When MgF2 (P42/mnm) is measured, the volume is 10.88 Å³/atom (diffraction). With PW91, we obtain for fluorite MgF2 [Fm-3m] a mean atomic volume of 10 Å^3/atom. In experiments on GeO2 (P42/mnm), the volume is 9.26 Å³/atom (diffraction). With SCAN, we obtain for cristobalite-type GeO2 [P41212] a mean atomic volume of 14 Å^3/atom. With GGA-PBEsol, we obtain for tetragonal Co4NiSi10 [I4/m] (biaxial ε∥ = -0.75%, (001) plane) a mean atomic volume of 12 Å^3/atom. Calculations on monoclinic TiSiO4 [P21] with r²SCAN yield a mean atomic volume of 21 Å^3/atom. In the lab, unstrained YTaO4 (P2/c) shows a volume of 12.25 Å³/atom (diffraction). With MACE-MPA-0 (machine-learned potential), we obtain for M'-type YTaO4 (biaxial ε∥ = -0.75%, (001) plane) a mean atomic volume of 13 Å^3/atom. Calculations on orthorhombic Ga2B2N3P [Pmm2] (under an applied pressure of 8 GPa) with PBE+D3(BJ) yield a mean atomic volume of 10 Å^3/atom. With GGA-PBE, we obtain for Mn2CoNiSb2 [R3m] (-1.6% biaxial strain in the (11-20) plane) a mean atomic volume of 16 Å^3/atom. Measurements on CsCl (Fm-3m) find a volume of 43.24 Å³/atom (diffraction). Calculations on rocksalt CsCl [Fm-3m] with PET-OMAD-S (machine-learned potential) yield a mean atomic volume of 41 Å^3/atom. With rev-vdW-DF2, we obtain for MnPTe3 [C2/m] a mean atomic volume of 26 Å^3/atom. As measured, unstrained CrF2 (P21/c) has a volume of 12.96 Å³/atom (diffraction). Calculations on CrF2 [P21/c] (+2.4% biaxial strain in the (100) plane) with PBE+D3(BJ) yield a mean atomic volume of 13 Å^3/atom. Calculations on rhombohedral GeBiSbS4 [R3m] (biaxial ε∥ = +2%, (0001) plane) with rev-vdW-DF2 yield a mean atomic volume of 24 Å^3/atom. With PET-MAD-S 1.6 (machine-learned potential), we obtain for rhombohedral CuIn [R-3m] (under an applied pressure of 20 GPa) a mean atomic volume of 15 Å^3/atom. With Stillinger-Weber (force field), we obtain for trigonal CdZn2S3 [P3m1] (uniaxial strain ε = -2.4% along [1-100]) a mean atomic volume of 21 Å^3/atom. With PET-OMat-S (machine-learned potential), we obtain for monoclinic Ru2CoNiSi8 [Cm] a mean atomic volume of 14 Å^3/atom. Calculations on L12 AuAg3 [Pm-3m] with revPBE+D3(BJ) yield a mean atomic volume of 16 Å^3/atom. With SCAN, we obtain for Ag3As [Pm-3m] a mean atomic volume of 17 Å^3/atom.